Relaxed structures from a DFT study of interstitial Ta in BN (F-43m)

They can include metastable forms and reference structures, such as a clean host or a free molecule. Learned potentials proposed many of the starting structures, and made any amorphous part.

A periodic cell (B64N64Ta, charge +3), relaxed in r2SCAN with forces of up to 0.44 eV/Å left:
129
Lattice="-7.2194 0 7.2194 0 7.2194 7.2194 -7.2194 7.2194 0" pbc="T T T"
B -1.784 1.796 0.011
B -5.397 5.414 0.026
B -7.214 7.223 0.019
B -3.593 1.796 1.806
B -5.392 3.609 1.808
B -1.846 3.579 1.753
B -7.194 5.418 1.809
B -3.619 5.411 1.792
B -9.003 7.217 1.809
B -7.214 9.005 1.802
N -2.698 2.703 2.702
N -4.497 4.512 2.704
N -6.295 6.319 2.706
N -8.105 8.116 2.706
B -5.381 1.822 3.612
B -7.189 3.616 3.61
B -3.613 3.597 3.604
B -8.974 5.43 3.597
B -5.4 5.416 3.611
B -1.986 5.426 3.603
B -7.195 7.217 3.608
B -3.62 7.235 3.616
B -10.768 7.261 3.623
B -9.025 8.996 3.612
B -5.399 9.002 3.612
B -7.349 10.679 3.599
N -4.491 2.707 4.514
N -6.293 4.513 4.511
N -2.713 4.508 4.516
N -8.089 6.323 4.512
N -4.497 6.321 4.512
N -9.884 8.139 4.518
N -6.29 8.124 4.513
N -8.161 9.864 4.521
B -7.201 1.823 5.431
B -8.982 3.601 5.426
B -5.396 3.612 5.414
B -7.189 5.416 5.41
B -3.614 5.422 5.429
B -8.966 7.242 5.419
B -5.392 7.219 5.417
B -1.846 7.273 5.448
B -10.805 9.031 5.424
B -7.195 9.007 5.419
B -9.032 10.809 5.436
B -10.661 5.501 5.519
B -12.59 7.279 5.471
B -5.26 10.653 5.601
B -7.349 12.643 5.562
N -6.299 2.706 6.318
N -8.096 4.511 6.316
N -4.491 4.51 6.317
N -6.289 6.317 6.316
N -2.698 6.322 6.321
N -8.08 8.127 6.324
N -4.487 8.12 6.322
N -9.91 9.921 6.323
N -6.298 9.905 6.34
N -9.835 6.347 6.373
N -11.711 8.15 6.354
N -8.161 11.723 6.379
B -10.773 3.591 7.243
B -7.201 3.595 7.202
B -8.981 5.411 7.228
B -5.382 5.414 7.203
B -10.8 7.237 7.244
B -7.18 7.226 7.209
B -3.593 7.221 7.231
B -12.615 9.022 7.223
B -8.99 9.025 7.221
B -5.384 8.999 7.247
B -10.805 10.821 7.215
B -7.196 10.827 7.24
B -9.024 12.633 7.249
N -8.107 2.706 8.122
N -9.91 4.511 8.118
N -6.286 4.497 8.098
N -11.716 6.322 8.117
N -8.094 6.32 8.107
N -4.495 6.305 8.132
N -13.525 8.12 8.122
N -9.891 8.117 8.127
N -6.284 8.103 8.141
N -2.689 8.118 8.126
N -11.711 9.89 8.095
N -8.08 9.92 8.117
N -4.486 9.921 8.125
N -9.885 11.726 8.105
N -6.29 11.731 8.12
N -8.105 13.536 8.126
B -7.197 5.405 8.862
B -12.624 7.219 9.027
B -9.002 7.225 9.021
B -5.361 7.223 9.022
B -10.801 9.003 9.009
B -7.18 9.037 9.02
B -12.59 10.775 8.967
B -8.967 10.828 9.005
B -10.77 12.621 8.985
N -11.553 11.563 9.729
N -8.167 4.514 9.861
N -9.944 6.332 9.912
N -6.36 6.296 9.947
N -11.717 8.128 9.923
N -8.095 8.136 9.925
N -4.495 8.111 9.938
N -13.524 9.929 9.944
N -9.836 9.872 9.897
N -6.289 9.928 9.927
N -8.089 11.731 9.921
N -9.906 13.531 9.932
B -7.343 5.515 10.723
B -10.664 10.727 10.743
B -7.199 7.38 10.841
B -8.982 9.018 10.835
Ta -12.294 12.075 11.389
N -8.166 6.381 11.732
N -9.912 8.127 11.733
N -6.286 8.144 11.745
N -11.652 9.894 11.723
N -8.096 9.927 11.733
N -9.877 11.745 11.718
N -14.131 11.806 11.652
N -11.547 13.739 11.902
B -10.776 9.005 12.654
N -8.107 8.12 13.537
N -9.891 9.922 13.541
N -13.521 13.514 13.53
N -11.647 11.739 13.575

A periodic cell (B64N64Ta, charge -1), relaxed in r2SCAN with forces of up to 0.78 eV/Å left:
129
Lattice="-7.2194 0 7.2194 0 7.2194 7.2194 -7.2194 7.2194 0" pbc="T T T"
B -5.461 5.418 0.062
B -1.784 0.034 1.783
B -3.609 1.824 1.796
B -7.238 5.418 1.82
B -3.616 5.408 1.797
B -5.417 7.198 1.785
N -2.703 2.724 2.702
N -4.519 4.511 2.707
N -6.32 6.319 2.704
N -8.106 8.15 2.696
B -3.553 0.087 3.553
B -5.411 1.813 3.605
B -1.795 1.824 3.609
B -3.608 3.616 3.609
B -5.418 5.417 3.607
B -1.796 5.408 3.616
B -8.951 5.464 3.574
B -7.203 7.24 3.607
B -3.6 7.191 3.599
B -5.424 8.93 3.585
B -7.241 10.813 3.687
N -4.511 2.713 4.51
N -6.319 4.517 4.51
N -2.708 4.511 4.517
N -4.512 6.314 4.51
N -8.068 6.373 4.497
N -6.328 8.107 4.512
N -9.896 8.165 4.498
N -8.154 9.897 4.527
B -10.484 5.687 5.285
B -5.402 0.02 5.403
B -7.22 1.812 5.415
B -3.604 1.813 5.412
B -5.414 3.616 5.414
B -8.995 3.666 5.417
B -7.21 5.435 5.414
B -3.607 5.417 5.418
B -5.416 7.222 5.415
B -1.785 7.199 5.415
B -8.982 7.265 5.413
B -3.59 8.935 5.417
B -7.246 8.992 5.432
B -9.039 10.825 5.438
B -0.06 5.416 5.46
B -5.805 10.901 5.809
N -6.315 2.715 6.311
N -8.095 4.524 6.336
N -4.512 4.517 6.317
N -6.315 6.325 6.315
N -2.705 6.319 6.317
N -11.729 8.129 6.315
N -8.126 8.118 6.329
N -4.513 8.11 6.324
N -9.938 9.922 6.326
N -9.871 6.397 6.371
N -6.428 9.796 6.428
N -8.188 11.735 6.378
B -7.214 0.016 7.213
B -9.03 1.834 7.205
B -5.416 1.812 7.218
B -7.219 3.628 7.218
B -9.018 5.417 7.232
B -5.413 5.434 7.211
B -1.819 5.417 7.237
B -10.836 7.218 7.224
B -7.224 7.214 7.225
B -3.607 7.241 7.202
B -9.037 9.015 7.228
B -5.431 8.993 7.247
B -10.829 10.833 7.226
B -3.687 10.815 7.243
B -7.29 10.814 7.291
N -8.119 2.726 8.116
N -9.942 4.515 8.111
N -6.338 4.523 8.094
N -11.74 6.314 8.121
N -8.126 6.312 8.127
N -4.499 6.371 8.066
N -13.534 8.134 8.117
N -9.931 8.098 8.109
N -6.329 8.117 8.127
N -2.699 8.15 8.103
N -11.729 9.927 8.117
N -9.918 11.736 8.115
N -8.118 13.556 8.115
N -8.155 9.91 8.153
N -4.529 9.896 8.153
N -6.38 11.736 8.187
B -7.207 1.833 9.028
B -9.023 3.622 9.023
B -5.418 3.663 8.992
B -7.229 5.415 9.022
B -3.574 5.46 8.951
B -9.025 7.202 9.027
B -5.414 7.263 8.985
B -10.834 8.962 8.978
B -7.226 9.016 9.038
B -9.028 10.83 9.028
B -5.437 10.826 9.04
N -11.794 11.926 9.665
N -9.847 9.806 9.843
N -8.112 4.513 9.941
N -9.923 6.298 9.921
N -6.37 6.393 9.874
N -11.738 8.054 9.872
N -8.109 8.099 9.93
N -4.499 8.165 9.896
N -13.516 9.948 9.947
N -6.327 9.923 9.937
N -8.119 11.736 9.917
N -9.887 13.582 9.884
B -5.278 5.681 10.49
B -7.223 7.218 10.838
B -8.979 8.964 10.835
B -10.77 10.296 10.756
B -7.227 10.834 10.829
N -11.62 9.56 11.607
N -11.641 13.715 11.64
N -8.123 6.313 11.739
N -9.876 8.056 11.736
N -6.317 8.13 11.727
N -8.121 9.93 11.725
Ta -11.731 11.619 11.745
N -9.665 11.935 11.795
N -13.786 11.603 11.975
N -8.121 8.135 13.532
N -9.954 9.951 13.511
N -13.537 13.55 13.535
N -11.977 11.606 13.788

A periodic cell (B64N64Ta, charge +5), relaxed in r2SCAN with forces of up to 0.45 eV/Å left:
129
Lattice="-7.2194 0 7.2194 0 7.2194 7.2194 -7.2194 7.2194 0" pbc="T T T"
B -1.789 1.796 0.013
B -3.56 3.575 0.034
B -5.42 5.431 0.036
B -7.222 7.235 0.027
B -3.584 1.808 1.802
B -5.399 3.616 1.816
B -1.847 3.559 1.758
B -7.201 5.422 1.814
B -3.626 5.409 1.801
B -8.998 7.227 1.8
B -5.413 7.216 1.81
B -7.221 8.999 1.792
N -2.692 2.709 2.704
N -4.501 4.512 2.706
N -6.301 6.318 2.707
N -8.107 8.119 2.703
B -3.511 0.096 3.606
B -5.387 1.836 3.613
B -7.195 3.621 3.613
B -3.618 3.601 3.607
B -8.976 5.436 3.59
B -5.407 5.415 3.612
B -1.983 5.417 3.614
B -7.201 7.212 3.604
B -3.626 7.226 3.617
B -9.012 9.008 3.608
B -5.42 8.989 3.596
B -7.301 10.649 3.607
N -4.493 2.708 4.514
N -6.3 4.513 4.511
N -2.715 4.505 4.52
N -8.101 6.319 4.511
N -4.501 6.319 4.513
N -6.299 8.12 4.511
N -9.869 8.157 4.519
N -8.144 9.876 4.524
B -7.212 1.834 5.434
B -8.989 3.594 5.433
B -5.402 3.614 5.412
B -7.195 5.413 5.406
B -3.619 5.419 5.426
B -8.968 7.237 5.418
B -5.399 7.211 5.411
B -10.803 9.043 5.426
B -7.204 8.986 5.421
B -9.032 10.811 5.435
B -5.398 0.1 5.491
B -10.676 5.473 5.534
B -1.849 7.27 5.47
B -3.561 8.993 5.453
B -5.28 10.623 5.621
B -7.303 12.637 5.595
N -6.307 2.708 6.317
N -8.11 4.509 6.311
N -4.493 4.51 6.316
N -6.294 6.315 6.314
N -2.693 6.321 6.316
N -8.085 8.118 6.329
N -4.491 8.122 6.318
N -9.904 9.922 6.322
N -6.299 9.899 6.345
N -9.856 6.337 6.367
N -11.712 8.156 6.357
N -8.145 11.721 6.368
B -7.211 3.593 7.193
B -8.985 5.406 7.229
B -5.386 5.413 7.19
B -7.183 7.215 7.211
B -3.585 7.225 7.219
B -12.621 9.024 7.222
B -8.995 9.019 7.226
B -10.803 10.82 7.203
B -9.013 12.637 7.238
B -10.808 7.237 7.251
B -5.378 8.99 7.257
B -7.205 10.825 7.259
N -8.113 2.71 8.121
N -9.915 4.51 8.118
N -6.294 4.495 8.093
N -11.721 6.317 8.118
N -8.091 6.309 8.12
N -4.487 6.311 8.118
N -13.529 8.122 8.121
N -9.894 8.111 8.132
N -6.283 8.099 8.145
N -2.691 8.123 8.121
N -11.712 9.887 8.088
N -8.085 9.914 8.126
N -4.491 9.926 8.122
N -9.87 11.725 8.088
N -6.299 11.732 8.124
N -8.107 13.54 8.124
B -5.396 3.535 8.928
B -7.2 5.387 8.869
B -3.512 5.418 8.931
B -9.005 7.217 9.029
B -5.323 7.257 8.988
B -10.808 8.994 9.008
B -7.182 9.035 9.03
B -8.969 10.828 9.008
N -11.546 11.566 9.657
N -8.118 4.519 9.928
N -9.938 6.323 9.921
N -11.721 8.125 9.927
N -8.091 8.122 9.935
N -4.488 8.126 9.932
N -13.526 9.922 9.927
N -9.857 9.876 9.905
N -6.295 9.93 9.929
N -8.101 11.733 9.924
N -9.911 13.537 9.926
N -6.334 6.256 9.983
B -7.299 5.437 10.8
B -8.986 9.017 10.84
B -10.676 10.711 10.77
B -7.205 7.374 10.861
Ta -12.231 12.287 11.183
N -8.12 6.315 11.724
N -9.915 8.126 11.734
N -6.295 8.15 11.748
N -11.732 9.95 11.713
N -8.111 9.932 11.734
N -9.924 11.751 11.71
N -13.881 11.68 11.785
N -11.543 13.811 11.899
N -8.113 8.123 13.535
N -9.91 9.926 13.538
N -11.733 11.751 13.513
N -13.527 13.536 13.539

A periodic cell (B64N64Ta, charge -2, net moment 1 μB), relaxed in r2SCAN with forces of up to 0.33 eV/Å left:
129
Lattice="-7.2194 0 7.2194 0 7.2194 7.2194 -7.2194 7.2194 0" pbc="T T T"
B -5.462 5.419 0.059
B -1.784 0.037 1.78
B -3.612 1.824 1.796
B -7.238 5.418 1.819
B -3.615 5.412 1.796
N -2.705 2.726 2.701
N -4.52 4.512 2.706
N -6.318 6.32 2.703
N -8.104 8.153 2.697
B -3.555 0.084 3.548
B -5.416 1.815 3.603
B -1.796 1.825 3.608
B -3.61 3.617 3.608
B -5.421 5.42 3.609
B -1.796 5.41 3.614
B -8.948 5.476 3.565
B -7.2 7.241 3.608
B -3.599 7.19 3.603
B -5.421 8.936 3.581
B -7.237 10.811 3.684
N -4.513 2.715 4.508
N -6.32 4.52 4.508
N -2.709 4.512 4.515
N -4.516 6.313 4.51
N -8.065 6.377 4.496
N -6.328 8.106 4.511
N -9.898 8.166 4.498
N -8.154 9.896 4.528
B -10.497 5.697 5.277
B -5.407 0.019 5.401
B -7.217 1.819 5.409
B -3.605 1.814 5.411
B -5.418 3.619 5.413
B -9.023 3.651 5.387
B -7.214 5.434 5.414
B -3.61 5.419 5.417
B -5.419 7.221 5.419
B -1.789 7.193 5.411
B -8.987 7.26 5.413
B -3.595 8.933 5.419
B -7.244 8.988 5.431
B -9.04 10.825 5.436
B -0.056 5.415 5.457
B -5.8 10.898 5.809
N -6.316 2.72 6.311
N -8.104 4.526 6.333
N -4.514 4.518 6.316
N -6.32 6.324 6.316
N -2.708 6.316 6.318
N -11.73 8.131 6.312
N -8.127 8.116 6.325
N -4.52 8.1 6.336
N -9.937 9.922 6.325
N -9.879 6.398 6.37
N -6.427 9.791 6.428
N -8.186 11.733 6.374
B -7.217 0.02 7.212
B -9.033 1.836 7.207
B -5.418 1.817 7.217
B -7.222 3.635 7.216
B -3.611 3.614 7.226
B -9.021 5.418 7.226
B -5.415 5.434 7.213
B -1.82 5.418 7.233
B -10.833 7.222 7.225
B -7.227 7.213 7.229
B -3.611 7.236 7.206
B -9.038 9.012 7.23
B -3.684 10.811 7.242
B -5.435 8.986 7.25
B -7.286 10.81 7.286
N -8.12 2.73 8.115
N -9.943 4.517 8.111
N -6.336 4.526 8.099
N -11.738 6.315 8.119
N -8.129 6.31 8.125
N -4.501 6.368 8.069
N -13.533 8.137 8.116
N -9.936 8.098 8.105
N -6.331 8.115 8.13
N -2.702 8.149 8.104
N -11.733 9.93 8.11
N -8.151 9.911 8.146
N -9.915 11.739 8.104
N -8.118 13.556 8.113
N -4.533 9.896 8.154
N -6.38 11.735 8.185
B -7.206 1.837 9.025
B -9.023 3.623 9.022
B -5.403 3.663 9.004
B -7.227 5.42 9.022
B -3.574 5.454 8.95
B -12.633 7.202 9.004
B -9.024 7.209 9.027
B -5.418 7.254 8.99
B -10.83 8.986 8.977
B -7.237 9.011 9.04
B -9.041 10.821 9.021
B -5.44 10.824 9.04
N -11.775 11.913 9.667
N -9.859 9.809 9.793
N -8.113 4.515 9.94
N -9.923 6.299 9.919
N -6.367 6.39 9.876
N -11.736 8.058 9.871
N -8.116 8.1 9.935
N -4.503 8.167 9.896
N -13.516 9.948 9.945
N -6.331 9.923 9.933
N -8.12 11.736 9.912
N -9.883 13.589 9.879
B -5.256 5.692 10.485
B -7.228 7.22 10.83
B -9.023 9.014 10.849
B -7.227 10.832 10.829
B -10.588 10.212 10.938
N -11.637 9.545 11.622
N -11.649 13.721 11.639
N -8.12 6.311 11.735
N -9.885 8.034 11.742
N -6.318 8.13 11.724
N -8.104 9.937 11.726
Ta -11.727 11.602 11.726
N -9.665 11.969 11.787
N -13.783 11.597 11.972
N -8.122 8.137 13.528
N -9.955 9.945 13.525
N -13.54 13.551 13.535
N -11.975 11.604 13.785

A periodic cell (B64N64Ta, net moment 1 μB), relaxed in r2SCAN with forces of up to 0.47 eV/Å left:
129
Lattice="-7.2194 0 7.2194 0 7.2194 7.2194 -7.2194 7.2194 0" pbc="T T T"
B -5.456 5.419 0.059
B -1.781 0.033 1.78
B -3.604 1.824 1.798
B -7.236 5.42 1.819
B -3.615 5.404 1.8
B -5.418 7.195 1.785
N -2.702 2.724 2.699
N -4.518 4.51 2.708
N -6.32 6.316 2.702
N -8.106 8.148 2.695
B -3.544 0.099 3.544
B -5.413 1.82 3.607
B -1.797 1.824 3.604
B -7.226 3.616 3.612
B -3.608 3.615 3.608
B -5.42 5.416 3.608
B -1.799 5.404 3.615
B -8.947 5.471 3.574
B -7.204 7.237 3.604
B -3.603 7.184 3.601
B -5.436 8.918 3.583
B -7.247 10.797 3.666
N -4.513 2.716 4.51
N -6.32 4.517 4.511
N -2.709 4.511 4.516
N -4.514 6.31 4.512
N -8.07 6.373 4.498
N -6.333 8.103 4.517
N -9.898 8.168 4.498
N -8.153 9.898 4.525
B -10.468 5.744 5.263
B -5.409 0.035 5.41
B -7.221 1.816 5.417
B -3.607 1.821 5.413
B -5.417 3.616 5.417
B -8.996 3.661 5.421
B -7.21 5.431 5.414
B -3.608 5.415 5.42
B -5.418 7.213 5.418
B -1.785 7.197 5.417
B -8.979 7.271 5.409
B -3.587 8.923 5.431
B -7.257 8.988 5.427
B -9.041 10.825 5.432
B -0.054 5.415 5.455
B -5.81 10.872 5.82
N -6.317 2.715 6.314
N -8.101 4.524 6.336
N -4.514 4.517 6.317
N -6.319 6.322 6.317
N -2.704 6.318 6.317
N -11.729 8.133 6.315
N -8.129 8.118 6.33
N -4.518 8.105 6.33
N -9.936 9.926 6.326
N -9.877 6.404 6.377
N -6.433 9.795 6.434
N -8.176 11.733 6.371
B -7.213 0.015 7.212
B -9.026 1.828 7.206
B -5.418 1.815 7.22
B -7.22 3.626 7.218
B -3.613 3.615 7.225
B -9.017 5.415 7.232
B -5.414 5.431 7.21
B -1.818 5.42 7.236
B -10.839 7.227 7.23
B -7.225 7.211 7.226
B -3.604 7.237 7.205
B -9.04 9.018 7.228
B -5.426 8.987 7.259
B -7.3 10.82 7.301
B -3.668 10.8 7.251
N -8.118 2.723 8.114
N -9.941 4.513 8.11
N -6.338 4.523 8.098
N -11.737 6.308 8.117
N -8.127 6.312 8.128
N -4.501 6.37 8.07
N -13.533 8.13 8.115
N -9.932 8.102 8.112
N -6.332 8.116 8.13
N -2.697 8.148 8.103
N -11.729 9.931 8.122
N -9.923 11.735 8.119
N -8.115 13.553 8.113
N -8.155 9.914 8.153
N -4.527 9.896 8.154
N -6.374 11.733 8.177
B -7.208 1.827 9.024
B -9.021 3.618 9.021
B -5.424 3.659 8.994
B -7.231 5.414 9.018
B -3.574 5.469 8.95
B -9.028 7.201 9.028
B -5.409 7.271 8.98
B -10.839 8.961 8.978
B -7.228 9.018 9.042
B -9.031 10.832 9.032
B -5.433 10.825 9.043
N -11.803 11.932 9.69
N -9.85 9.804 9.845
N -8.111 4.511 9.938
N -9.923 6.296 9.922
N -6.376 6.4 9.879
N -11.738 8.054 9.877
N -8.114 8.103 9.931
N -4.5 8.167 9.898
N -13.517 9.943 9.945
N -6.328 9.926 9.936
N -8.121 11.736 9.92
N -9.887 13.584 9.885
B -5.259 5.743 10.473
B -7.23 7.228 10.84
B -8.981 8.963 10.84
B -10.776 10.269 10.764
N -11.641 9.56 11.631
N -11.647 13.713 11.641
N -8.118 6.306 11.737
N -9.881 8.056 11.736
N -6.318 8.133 11.727
N -8.126 9.933 11.726
Ta -11.707 11.62 11.724
N -9.685 11.942 11.8
N -13.747 11.6 11.933
N -8.118 8.131 13.53
N -9.952 9.947 13.513
N -13.53 13.54 13.528
N -11.944 11.6 13.761

A periodic cell (B64N64Ta, charge +2, net moment 1 μB), relaxed in r2SCAN with forces of up to 0.42 eV/Å left:
129
Lattice="-7.2194 0 7.2194 0 7.2194 7.2194 -7.2194 7.2194 0" pbc="T T T"
B -7.2 7.2 0.016
B -1.75 1.75 0.055
B -3.506 3.507 0.144
B -5.416 5.417 0.055
B -3.591 1.791 1.828
B -5.404 3.603 1.825
B -1.79 3.592 1.828
B -7.21 5.413 1.817
B -3.602 5.405 1.825
B -9.008 7.202 1.825
B -5.411 7.212 1.816
B -7.2 9.01 1.825
N -2.695 2.696 2.722
N -4.506 4.507 2.713
N -6.308 6.31 2.717
N -8.108 8.109 2.724
B -5.424 1.825 3.601
B -7.205 3.606 3.62
B -3.603 3.605 3.618
B -8.983 5.416 3.609
B -5.407 5.408 3.62
B -7.211 7.212 3.618
B -3.605 7.207 3.62
B -9.018 9.018 3.618
B -5.415 8.987 3.61
N -4.514 2.706 4.51
N -6.314 4.507 4.518
N -2.705 4.516 4.509
N -8.12 6.308 4.52
N -4.506 6.315 4.518
N -9.939 8.113 4.508
N -6.308 8.121 4.519
N -8.113 9.939 4.507
B -7.201 1.793 5.434
B -3.613 1.805 5.41
B -5.408 3.605 5.421
B -1.805 3.614 5.41
B -7.205 5.408 5.422
B -3.604 5.41 5.421
B -9.024 7.224 5.403
B -5.407 7.208 5.422
B -1.792 7.203 5.434
B -7.224 9.024 5.402
B -8.898 3.519 5.509
B -3.522 8.904 5.505
B -10.514 5.199 5.776
B -5.206 10.521 5.779
N -6.306 2.698 6.327
N -4.514 4.516 6.318
N -6.323 6.325 6.309
N -2.697 6.308 6.326
N -11.734 8.115 6.304
N -8.132 8.134 6.296
N -9.933 9.934 6.308
N -8.114 11.735 6.305
N -8.084 4.491 6.352
N -9.884 6.326 6.365
N -4.491 8.088 6.35
N -6.329 9.888 6.364
B -7.2 3.592 7.236
B -3.613 3.614 7.217
B -5.423 5.424 7.205
B -10.843 7.227 7.225
B -7.236 7.236 7.191
B -3.591 7.202 7.235
B -12.629 9.018 7.224
B -9.039 9.039 7.204
B -7.228 10.845 7.227
B -9.017 12.63 7.224
B -8.983 5.401 7.265
B -5.398 8.985 7.266
N -8.093 2.686 8.149
N -6.353 4.525 8.091
N -11.722 6.309 8.128
N -8.154 6.338 8.09
N -4.524 6.354 8.091
N -13.52 8.108 8.133
N -9.946 8.134 8.111
N -2.685 8.095 8.149
N -6.339 8.156 8.089
N -11.736 9.935 8.123
N -8.134 9.947 8.11
N -9.934 11.737 8.123
N -6.309 11.725 8.129
N -8.108 13.52 8.133
N -9.886 4.487 8.169
N -4.486 9.887 8.17
B -7.296 5.438 8.949
B -5.437 7.298 8.948
B -5.454 3.632 8.98
B -3.632 5.453 8.98
B -9.054 7.235 9.009
B -10.847 9.019 9.013
B -7.235 9.056 9.009
B -9.017 10.848 9.013
N -6.495 6.496 9.744
N -11.894 11.893 9.73
N -8.156 4.524 9.884
N -9.935 6.326 9.921
N -11.724 8.119 9.933
N -8.156 8.158 9.904
N -4.524 8.16 9.882
N -13.516 9.94 9.945
N -9.886 9.888 9.909
N -6.324 9.936 9.921
N -8.117 11.726 9.933
N -9.94 13.516 9.945
B -5.728 5.723 10.537
B -7.269 3.637 10.781
B -9.041 5.425 10.82
B -7.299 7.3 10.809
B -3.637 7.273 10.779
B -8.981 8.984 10.849
B -10.495 10.506 11.017
N -13.755 11.923 11.532
N -11.935 13.77 11.521
N -8.157 6.36 11.72
N -6.361 8.16 11.719
Ta -11.831 11.857 11.684
N -9.894 8.089 11.754
N -11.627 9.763 11.824
N -8.084 9.893 11.755
N -9.749 11.619 11.828
B -7.27 5.453 12.607
B -5.457 7.274 12.607
N -13.51 13.51 13.517
N -8.093 8.094 13.557
N -9.857 9.857 13.604
N -11.607 11.602 13.748

A periodic cell (B64N64Ta, charge +4, net moment 1 μB), relaxed in r2SCAN with forces of up to 0.32 eV/Å left:
129
Lattice="-7.2194 0 7.2194 0 7.2194 7.2194 -7.2194 7.2194 0" pbc="T T T"
B -1.787 1.795 0.013
B -3.553 3.583 0.033
B -5.408 5.423 0.032
B -7.219 7.228 0.024
B -3.59 1.8 1.805
B -5.395 3.612 1.812
B -1.847 3.57 1.758
B -7.197 5.421 1.811
B -3.623 5.411 1.796
B -9.001 7.221 1.805
B -5.409 7.218 1.808
B -7.218 9.002 1.798
N -2.698 2.705 2.703
N -4.499 4.512 2.704
N -6.298 6.319 2.706
N -8.107 8.117 2.705
B -5.385 1.827 3.613
B -7.191 3.618 3.612
B -3.617 3.598 3.605
B -8.973 5.433 3.593
B -5.403 5.415 3.611
B -1.99 5.423 3.607
B -7.198 7.215 3.606
B -3.623 7.231 3.616
B -10.75 7.285 3.615
B -9.022 8.999 3.609
B -5.409 8.995 3.603
B -7.334 10.665 3.603
N -4.493 2.707 4.514
N -6.296 4.513 4.511
N -2.716 4.507 4.518
N -8.094 6.321 4.512
N -4.499 6.321 4.512
N -9.879 8.146 4.519
N -6.294 8.123 4.511
N -8.16 9.867 4.52
B -7.206 1.827 5.433
B -8.983 3.597 5.43
B -5.4 3.612 5.414
B -7.191 5.415 5.408
B -3.618 5.421 5.428
B -8.965 7.241 5.418
B -5.396 7.215 5.414
B -10.806 9.036 5.425
B -7.198 9.002 5.415
B -3.554 8.995 5.443
B -9.036 10.81 5.436
B -10.663 5.488 5.527
B -12.605 7.299 5.481
B -1.847 7.269 5.457
B -5.233 10.642 5.607
B -7.335 12.641 5.578
N -6.303 2.706 6.318
N -8.101 4.51 6.314
N -4.493 4.51 6.317
N -6.291 6.317 6.315
N -2.698 6.322 6.32
N -8.079 8.127 6.324
N -4.488 8.121 6.32
N -9.909 9.921 6.322
N -6.29 9.921 6.324
N -9.842 6.343 6.371
N -11.712 8.152 6.356
N -8.16 11.725 6.377
B -7.206 3.594 7.199
B -8.981 5.409 7.229
B -5.385 5.413 7.198
B -10.803 7.237 7.247
B -7.18 7.223 7.209
B -3.59 7.222 7.227
B -12.619 9.022 7.223
B -8.991 9.024 7.222
B -5.378 8.998 7.248
B -10.805 10.821 7.21
B -7.198 10.832 7.244
B -9.022 12.636 7.246
N -8.11 2.707 8.123
N -9.911 4.511 8.119
N -6.291 4.496 8.097
N -11.718 6.32 8.117
N -8.09 6.316 8.113
N -4.493 6.306 8.128
N -13.528 8.121 8.122
N -9.891 8.115 8.128
N -6.282 8.104 8.139
N -2.691 8.119 8.125
N -11.712 9.888 8.092
N -8.079 9.919 8.117
N -4.488 9.924 8.123
N -9.88 11.725 8.099
N -6.294 11.732 8.121
N -8.107 13.538 8.126
B -7.199 5.397 8.87
B -12.605 10.764 8.947
B -9.002 7.222 9.024
B -5.346 7.235 9.009
B -10.803 8.999 9.008
B -7.18 9.037 9.023
B -8.965 10.828 9.005
B -10.751 12.629 8.961
N -11.547 11.559 9.695
N -8.15 4.516 9.889
N -9.942 6.33 9.915
N -11.718 8.127 9.924
N -8.09 8.129 9.928
N -4.493 8.115 9.937
N -13.527 9.927 9.938
N -9.843 9.873 9.9
N -6.292 9.929 9.927
N -8.094 11.732 9.922
N -9.907 13.533 9.929
N -6.348 6.27 9.971
B -7.335 5.468 10.771
B -7.201 7.373 10.849
B -8.981 9.017 10.837
B -10.663 10.719 10.755
Ta -12.266 12.184 11.29
N -8.151 6.355 11.728
N -9.912 8.126 11.733
N -6.291 8.145 11.747
N -11.682 9.914 11.718
N -8.101 9.929 11.733
N -14.04 11.748 11.714
N -9.894 11.746 11.716
N -11.543 13.771 11.904
N -8.11 8.121 13.537
N -9.899 9.923 13.541
N -13.526 13.522 13.534
N -11.68 11.745 13.553
